Calculated properties

* Se (P3_121), -2.4% equibiaxial strain in (0001): PBE+D3(BJ) theoretical direct band gap 0.220 eV [lab value: unstrained Se (P3221): smallest direct gap 1.95 eV (at an unstated temperature)]
* Zn6SSe5 (P3m1): Stillinger-Weber (force field) incompressibility 69 GPa
* thortveitite-type In2Si2O7: PET-OMat-S (machine-learned potential) V/N 12.4 Å^3/atom [lab value: volume 11.89 Å³/atom (300 K, diffraction)]
* Cd2SSe, sheet: PET-OMat-S (machine-learned potential) ΔHf -0.40 eV per atom
* Ni8Co15B6 (Fm-3m): DFT-PBE unit-cell edge length a 10.41 angstrom
* In4NPAs2 (Cm), +2.4% equibiaxial strain in (001): DFT-PBEsol E_strained − E_unstrained 7.528 meV atom⁻¹, mean biaxial stress (tension positive) 2.148 GPa
* MgCd2Se3 (P3m1), under uniaxial strain of +1.5% in the [1-100] direction: DFT-PBE average electron effective mass 0.10 m0
* BiMgInH6 (P3m1): HSE06@PBE theoretical direct band gap 1.598 eV